Computed values

[r2SCAN+rVV10] Sc8FeCu2 [C2/m]: largest atomic moment = 1.06 μB, magnetisation = 0.00 T, size of the spin polarisation at Fermi level = 0.00 %, lead of parallel spins over the best other order = -5 meV per magnetic atom
[r2SCAN] tetragonal V16PtBi15O64 [I-4m2, no. 119] (remark: the magnetic order is undecided): largest atomic moment = 0.54 μB, magnetisation = 0.01 T
[r2SCAN+U] MnP3O9 [Cc] (remark: the magnetic order is undecided): largest atomic moment = 3.38 μB, magnetisation = 0.10 T, lead of parallel spins over the best other order = 0.0 meV per magnetic atom
[r2SCAN] Zr5Hg3 [P4/mmm] (remark: the magnetic order is undecided): largest atomic moment = 0.19 μB, magnetisation = 0.02 T, size of the spin polarisation at Fermi level = 1 %, lead of parallel spins over the best other order = 1 meV per magnetic atom
[r2SCAN+rVV10] rhombohedral EuPr4N5 [R-3m, no. 166] (remark: 4f moments left out; the magnetic order is undecided): largest atomic moment = 6.26 μB, magnetisation = 0.41 T, size of the spin polarisation at Fermi level = 100 %, lead of parallel spins over the best other order = 2 meV per magnetic atom
[r2SCAN+U] orthorhombic Cu24SrBa7O32 [Fmmm, no. 69]: largest atomic moment = 0.62 μB, magnetisation = 0.00 T
[r2SCAN+U+rVV10] ilmenite-type MnZnO3: largest atomic moment = 2.64 μB, magnetisation = 0.72 T, lead of parallel spins over the best other order = 5 meV per magnetic atom
[r2SCAN] tetragonal Al8Fe4Ce [I4/mmm, no. 139]: largest atomic moment = 2.13 μB, magnetisation = 0.02 T, size of the spin polarisation at Fermi level = 1 %
[r2SCAN] tetragonal CoScPO [P4/nmm, no. 129] (remark: the magnetic order is undecided): largest atomic moment = 0.46 μB, magnetisation = 0.10 T, size of the spin polarisation at Fermi level = 39 %, lead of parallel spins over the best other order = 0.0 meV per magnetic atom
[PBEsol] La3TiO [Pm-3m]: largest atomic moment = 1.12 μB, magnetisation = 0.00 T, size of the spin polarisation at Fermi level = 0.00 %, lead of parallel spins over the best other order = -17 meV per magnetic atom
[r2SCAN] Sr16Al24AsO48Se3 [F-43m] (remark: the magnetic order is undecided): largest atomic moment = 0.56 μB, magnetisation = 0.01 T, size of the spin polarisation at Fermi level = 100 %
[r2SCAN] CrRhAs [P-62m]: largest atomic moment = 3.42 μB, magnetisation = 0.00 T, size of the spin polarisation at Fermi level = 0.00 %, lead of parallel spins over the best other order = -14 meV per magnetic atom; vs lab value: ordered moment 2.21 μB (for Cr, 3.5 K, neutron powder diffraction)
[r2SCAN+rVV10] KOs2O6 [I4122]: largest atomic moment = 0.65 μB, magnetisation = 0.00 T, size of the spin polarisation at Fermi level = 0.00 %, lead of parallel spins over the best other order = -55 meV per magnetic atom
[r2SCAN+U] monoclinic W16SnBa7O48 [Cm, no. 8] (remark: the magnetic order is undecided): largest atomic moment = 0.45 μB, magnetisation = 0.17 T, lead of parallel spins over the best other order = 0.0 meV per magnetic atom
[HSE06] triclinic CuGd3O6 [P-1, no. 2]: largest atomic moment = 6.87 μB, magnetisation = 0.00 T, lead of parallel spins over the best other order = -2 meV per magnetic atom
[r2SCAN] cubic TcPbO3 [Fd-3m, no. 227] (remark: the magnetic order is undecided): largest atomic moment = 1.46 μB, magnetisation = 0.42 T, size of the spin polarisation at Fermi level = 96 %, lead of parallel spins over the best other order = 5 meV per magnetic atom